Computed values

- cubic CrO3Pb (Pm-3m): PET-OMat-S (machine-learned potential) (remark: not the ground state) K0 150 GPa [experiment: bulk modulus = 60 GPa (powder, 300 K, synchrotron X-ray diffraction in a diamond-anvil cell with neon)]
- rhombohedral Hf2InLiO6 (R3), +2% [0001] uniaxial strain: WC average volume per atom 12.3 Å3/atom
- Co2NiSi6 (I4/mmm), -2% uniaxial strain along [100]: MACE-MPA-0 (machine-learned potential) elastic strain energy 3.096 meV per atom, tension-positive uniaxial stress -3.708 GPa
- monoclinic AuO7SbV2 (C2), (001) biaxial strain, ε∥ = +3%, ε⊥ = 0: LDA+U computed minimum vertical band gap 2.174 eV